Simulation summary

CrHf2Si2 (#127)
functional: PBEsol+DMFT
max. long-lived d moment (PM state): 0.573 Bohr magnetons
largest instantaneous d-shell moment m_inst: 2.064 Bohr magnetons
quasiparticle mass enhancement 1/Z: 1.357

CuNa2As (#63)
functional: GGA-PBEsol
bulk modulus: 33 GPa

Pb3SSe2 (#12)
functional: HISS
computed E_gap: 0.9 eV

Nb2Ir2GaBi (Fdd2), Ni substituting for Ir, 1 in 8
functional: HSE
computed maximum bandgap in the neighbourhood of the Fermi energy: 1.057 eV
computed occupied-unoccupied gap: 0.000 eV

Zn5Au(010) surface (#11), film thickness 12.0 Å
functional: HSEsol
WF: 4.0 eV

La4Zn2O (I4/mmm), (001) surface, 21.8 Å film
functional: r²SCAN
average nearest-neighbor distance ⟨dNN⟩: 2.673 Å
vertical distance between the film's topmost and bottommost nuclei: 19.64 Å
minimum interatomic distance: 2.386 Å

Au8Al (C2/m)
functional: MACE-MPA-0 (machine-learned potential)
formation energy per atom: -0.1 eV per atom

ZrTe, neutral Zr vacancy in a sheet, 36-atom cell, Zr-rich
functional: HSE
remark: doubtful: it includes the strain energy of another functional's geometry
ΔEf: 1.0 eV

La2AsSe (#141), arsenic-site antimony, site fraction 1/8
functional: GGA-PBEsol
substitutional energy: 0.8 eV

BaTa2O6 (barium metatantalate) (#162), tantalum-site ruthenium, with 25% ruthenium
functional: GGA-PBEsol
computed occupied-unoccupied gap: 0.448 eV

K2Li4AsSb (Pmm2), Te substituting for Sb, 1 in 4
functional: AM05
computed maximum bandgap in the neighbourhood of the Fermi energy: 0.642 eV
computed occupied-unoccupied gap: 0.000 eV

LaPtPdIn, (10-10) film, about 8 Å thick
functional: HSE
computed E_gap: 0.0 eV

Zn2Ni3La, (110) film, approximately 12 Å thick, indexed in the unit cell of the ordered structure
functional: HSE12
computed E_gap: 0.0 eV

NiAs-type MgTe (P63/mmc)
functional: r²SCAN
computed maximum bandgap in the neighbourhood of the Fermi energy: 1.403 eV
computed occupied-unoccupied gap: 1.403 eV
experiment: MgTe (zincblende, F-43m): band gap 3.4 eV (direct, low temperature)

Ru3B(110) surface (#63), film thickness 13.3 Å
functional: r²SCAN+D3(BJ)-ATM+SOC
remark: doubtful: it includes the strain energy of another functional's geometry
surface energy: 3.8 J m⁻²

MgZn3O4 (Cmmm), neutral O vacancy (next to 1 Mg and 5 Zn), 32-atom cell
functional: HSE
avg. 1NN radial relaxation around the defect (+ outward, − inward): -0.062 Å
maximum host-atom displacement Δr_max: 0.249 Å

Cr4BC (Fdd2)
functional: MVS
D(E) averaged from about 0.4 eV below to about 0.4 eV above EF: 0.767 states/eV per atom

Ga5Mn2 (#127)
functional: GGA-PBEsol
D(E) averaged from about 0.4 eV below to about 0.4 eV above EF: 0.452 states/eV per atom
DOS spin polarization near EF: -20.85 %
maximum site-projected spin moment: 2.153 Bohr magnetons
experiment: ordered moment 1.777 μB (for Mn, neutron diffraction)

Ti2CN (#156), neutral titanium-site vacancy (site 5 of 6), supercell of 48 atoms
functional: r²SCAN
avg. 1NN radial relaxation around the defect (+ outward, − inward): 0.075 Å
maximum host-atom displacement Δr_max: 0.102 Å

SnAuPd2Sb (#156), neutral gold-on-antimony antisite, supercell of 30 atoms
functional: HSE
D(E) averaged from about 0.4 eV below to about 0.4 eV above EF: 0.274 states/eV per atom

PbTe3 (#123)
functional: GGA-PBEsol
D(E) averaged from about 0.4 eV below to about 0.4 eV above EF: 0.446 states/eV per atom

CrZrVHfN4 (#25)
functional: HSE
volume: 11 Å³ per atom

CuIrTi4(110) surface (#123), film thickness 6.4 Å
functional: r²SCAN
surface energy: 2.2 J m⁻²

In2Sc3YN6 (#10), nitrogen-site carbon (next to 4 In and 2 Sc), site fraction 1/12
functional: r²SCAN
a: 5.732 Å
lattice constant b: 3.273 Å
c-axis length: 8.028 Å
mean dopant–neighbour distance over the 6 closest atoms: 2.341 Å
relative change in volume per atom: 1.060 %

AlW, (001) film, approximately 12 Å thick, {100} in cubic notation
functional: mTASK
WF: 3.1 eV

CoSi (cobalt monosilicide) (#12)
functional: GGA-PBEsol
formation energy per atom: -0.6 eV per atom
experiment: CoSi (P213): formation enthalpy -100.4 kJ/mol (298 K)

m-lanthanum niobate, niobium-site hafnium, site fraction 1/4
functional: DFT-LDA
remark: doubtful: the moment doesn't fit the electron count, so bands are partly filled on this k-mesh
total spin magnetic moment of the cell: 0.848 Bohr magnetons
maximum site-projected spin moment: 0.171 Bohr magnetons

CrB-type zirconium monosilicide, zirconium-site titanium, site fraction 1/12
functional: optB88-vdW
remark: doubtful: it includes the strain energy of another functional's geometry
substitutional energy: 0.6 eV

K2H2FeOF5 (#15)
functional: HSE12
computed maximum bandgap in the neighbourhood of the Fermi energy: 6.052 eV
computed occupied-unoccupied gap: 6.052 eV
maximum site-projected spin moment: 4.286 Bohr magnetons

Ir3RuO8 (#148), neutral oxygen-site vacancy (next to 2 Ir and 1 Ru), supercell of 24 atoms
functional: r²SCAN
remark: doubtful: the average over energy may be far from the value at the Fermi level itself, and can even change the other way
D(E) averaged from about 0.4 eV below to about 0.4 eV above EF: 0.608 states/eV per atom

Co2AlSi (P4/mmm), (110) surface, 11.4 Å film
functional: PET-OMat-S (machine-learned potential)
surface energy: 1.7 J m⁻²

Y3FeAl3Sn2 (P-62m), (10-10) surface, 6.2 Å film
functional: GGA-PBEsol
WF: 3.8 eV